## Pb2TeSe (R-3m, #166)
HSE06 hybrid DFT results
calculated smallest direct gap: 0.94 eV
experimental value: PbSe0.5Te0.5 (alloy, Fm-3m): band gap 0.3 eV (300 K, optical gap)

## Sc2UO6 (P4_2/mnm, #136)
HSE06 hybrid DFT results
calculated smallest direct gap: 4.00 eV
calculated density: 6.12 g/cm³
formation energy with respect to competing phases: -11 meV atom⁻¹

## CdGa4Sb4S (R3m, #160)
HSE06+D3 results
calculated smallest direct gap: 0.87 eV
calculated SOC-corrected band gap: 0.63 eV
calculated density: 5.58 g/cm³
formation energy with respect to competing phases: 9 meV atom⁻¹

## AsIO5 (Cc, #9)
HSE06 hybrid DFT results
calculated smallest direct gap: 3.95 eV
calculated SOC-corrected band gap: 3.89 eV
calculated density: 4.26 g/cm³
formation energy with respect to competing phases: 38 meV atom⁻¹